DFT results

Experimentally, unstrained SiO2 (C2/c) has a volume of 12.67 Å³/atom (298 K, diffraction). When moganite (silica) (biaxially strained by +0.5% in the (010) plane) is calculated with BKS (force field) (remark: doubtful), the mean atomic volume is 12 Å^3/atom.
We ran LAK on hexagonal Al3Pd2RuZr3 (space group P-62m, hexagonal) and found that its calculated bandgap is 0.0 eV.
We ran r²SCAN+SOC on tetragonal Ga4V2Hf (space group I4/mmm, tetragonal) and found that its DOS near EF (about ±0.2 eV) is 0.331 states/eV per atom.
We ran TM on rhombohedral TlCsO2 (space group R-3m, rhombohedral) and found that its mean atomic volume is 18 Å^3/atom.
When Zr2RhGe (space group P21/m) is calculated with MS0, the heat of formation is -0.9 eV per atom.
When unstrained InN (wurtzite, P63mc) is measured, the band gap is 0.7 eV (298 K, approximate). When w-indium nitride (shear strain of +3.6% between the [1-100] and [11-20] directions) is calculated with revM06, the calculated minimum vertical band gap is 2.178 eV.
When tetragonal In3AuBa (space group I4mm, tetragonal) is calculated with r²SCAN, the mean atomic volume is 28 Å^3/atom.
Experimentally, MgTi2O5 (Cmcm) has a volume of 11.37 Å³/atom (diffraction). We ran r²SCAN on karrooite (magnesium dititanate) (space group Cmcm, orthorhombic) and found that its mean atomic volume is 11 Å^3/atom.
When orthorhombic HgAg2GeS2Te2 (space group Fmm2, orthorhombic) is calculated with HSE06 (remark: doubtful), the calculated bandgap is 0.5 eV.
When triclinic InPS2Se2 (space group P1, triclinic) is calculated with PET-MAD-S 1.6 (machine-learned potential), the mean atomic volume is 27 Å^3/atom.
We ran r²SCAN on Pb7S2Se3Te2 (space group R3m) and found that its electron effective mass m* is 0.49 m_e.
We ran HSE06 on rhombohedral WNb3O6 (space group R3, rhombohedral) and found that its heat of formation is -2.0 eV per atom.
We ran LDA (VWN) on ZrTi2Se6 (space group P-3m1) and found that its DOS near EF (about ±0.2 eV) is 0.292 states/eV per atom.
We ran PBEsol on rhombohedral ZnCuPdSr (space group R3m, rhombohedral) and found that its heat of formation is -0.4 eV per atom.
We ran HSE06 on Sn2Si3Ge3 (space group Cm) (remark: doubtful) and found that its electron effective mass m* is 0.24 m_e.
We ran LDA on K2CrH5 (space group P4/mmm) (remark: not the ground state) and found that its calculated bandgap is 0.7 eV.
When tetragonal Mg4CsP2As (space group P4/mmm, tetragonal) is calculated with B3LYP, the calculated minimum vertical band gap is 2.717 eV.
When hexagonal GaFe3Si2 (space group P6/mmm, hexagonal) (biaxially strained by -0.8% in the (0001) plane) is calculated with r²SCAN, the strain perpendicular to the (0001) plane is 0.336 %.
When tetragonal GaCuY2 (space group P4/mmm, tetragonal) is calculated with PBEsol, the Debye temperature from elastic constants is 298.2 K.
When TiVCu2Ge4 (space group P4mm) is calculated with r²SCAN, the mean atomic volume is 14 Å^3/atom.
When Mo2Co2PtNi (space group P4/mmm) is calculated with HSE06 (remark: without LO-TO splitting), the top zone-centre optical mode is 312 cm⁻¹.
We ran PBEsol on LaYAuGe (space group Amm2) (remark: without LO-TO splitting) and found that its top zone-centre optical mode is 171 cm⁻¹.
We ran PBEsol on Li3ClI2 (space group Imm2) (+1.5% biaxial strain in the (001) plane, other dimensions held) and found that its lowest zone-center optical phonon frequency (negative if imaginary) is 43.00 cm⁻¹, its average electronic part of the relative permittivity is 3.087 and its polarization-averaged long-wavelength refractive index is 1.757.
Measurements on Ga2S3 (α, monoclinic, Cc) find an optical gap of 3.44 eV. We ran GAM on tetragonal gallium(III) sulfide (space group I4_1md, tetragonal) and found that its calculated bandgap is 2.9 eV.
We ran MS-PBEl on trigonal In2BN2As (space group P3m1, trigonal) and found that its calculated bandgap is 0.0 eV.
We ran LDA on orthorhombic IrAgNiCo (space group Pmm2, orthorhombic) (-0.5% axial strain in the [010] direction) and found that its DOS near EF (about ±0.2 eV) is 1.474 states/eV per atom, its mean Fermi velocity ⟨vF⟩ is 1.926 10⁵ m/s, its degree of spin polarisation around EF is -38.11 % and its highest spin moment of any atom is 1.558 Bohr magnetons.
When tetragonal GaCo2Y3 (space group P4/mmm, tetragonal) (biaxially strained by -1.5% in the (001) plane) is calculated with r²SCAN+rVV10 (remark: doubtful), the magnetic moment per atom is 0.2 μB per atom.
When monoclinic pentalithium aluminate (space group P2/m, monoclinic) is calculated with evGW0@r²SCAN, the calculated minimum vertical band gap is 8.424 eV.
We ran PBEsol on ZrZn2Si (space group P4/mmm) and found that its B0 is 122 GPa.
We ran N12 on tetragonal yttrium dicarbide (space group I4/mmm, tetragonal) (uniaxial strain ∥ [110]: +2%, transverse dimensions constant) (remark: without LO-TO splitting) and found that its top zone-centre optical mode is 1715 cm⁻¹.
When monoclinic InRb2CsCl4 (space group P2/m, monoclinic) is calculated with LDA (remark: doubtful), the reciprocal of the direction-averaged inverse hole effective mass is 1.592 m_e.
We ran N12 on SrAuAs (space group P63/mmc) and found that its mean atomic volume is 24 Å^3/atom.